According to r²SCAN, Mn4 Mo5 Ta1 [P4/mmm] (remark: doubtful) has a bulk modulus of 156 GPa. At the GGA-PBEsol level, F1 Ge1 H5 Rb2 [I4mm] shows a bulk modulus of 18 GPa. At the GGA-PBEsol level, C1 Ta1 [P6<sub>3</sub>/mmc] (hexagonal wurtzite as starting point) shows a bulk modulus of 270 GPa. In experiments on C1 Ta1 (Fm-3m), the bulk modulus is 344 GPa (room-temperature experiment of Brown et al. 1966). At the PET-OMat-S (machine-learned potential) level, Nb2 Ni1 [I4/mcm] shows a bulk modulus of 186 GPa. At the GGA-PBEsol level, HgZn3Se2Te2 [Pmm2] shows a bulk modulus of 54 GPa. At the GGA-PBEsol level, LaHfNbO6 [P312] shows a bulk modulus of 142 GPa. At the SevenNet-0 (machine-learned potential) level, As2 Ga3 In2 P3 [Imm2] shows a bulk modulus of 61 GPa. At the HSE level, Pt2Cu3 [I4/mmm] shows a bulk modulus of 175 GPa.